CdZnSe2 (P3m1), (11-20) surface, 4.1 Å film by PBEsol => calculated direct gap Eg,dir 2.406 eV; vs measured: bulk CdZnSe2 (alloy, F-43m): band gap 2.1 eV (experimental value quoted from Adachi's 2009 compilation)
Al4AsP3 (No. 215) by revPBE+D3(BJ) => empirically estimated Vickers hardness 6.865 GPa, polycrystalline P-wave velocity 7.296 km s⁻¹, polycrystalline shear wave velocity 4.033 km s⁻¹, Debye characteristic temperature from elastic data 489.0 K
WSSe (R3m), sheet, 2 layers by LDA+SOC (remark: doubtful) => ionisation energy 5.8 eV
Ti2CN (No. 123), Zr_{Ti} (next to 4 C and 2 N), substituted fraction x = 1/16 by PBE => lattice parameter a 3.055 Å, unit-cell edge length c 4.309 Å, mean distance between the dopant and its 6 nearest neighbours 2.216 Å, volume change per atom 1.983 %
sodium lithium niobium oxide (NaLiNb2O6) (No. 146), Zn_{Na}, substituted fraction x = 1/4 by PBE (remark: doubtful) => total spin moment ms of the cell 0.332 μ_B, largest local spin magnetic moment μ_spin 0.071 μ_B
strontium chromium nitride (Sr3CrN3) (No. 176), (0001)-oriented surface, 10.5-Å-thick slab by PBE (remark: doubtful) => ionisation energy 2.5 eV
(1 1 0)-oriented chalcopyrite copper gallium diselenide surface, 7.9-Å-thick slab by PBE => ionisation energy 5.1 eV
GeBi2Te4 (No. 166), neutral Bi_{Te} (3-fold site), simulation box of 28 atoms by r2SCAN+rVV10 => calculated widest band gap in the vicinity of the Fermi level 0.584 eV, calculated HOMO-LUMO gap 0.000 eV; vs measured: undoped GeBi2Te4 (R-3m): optical gap 0.23 eV (298 K)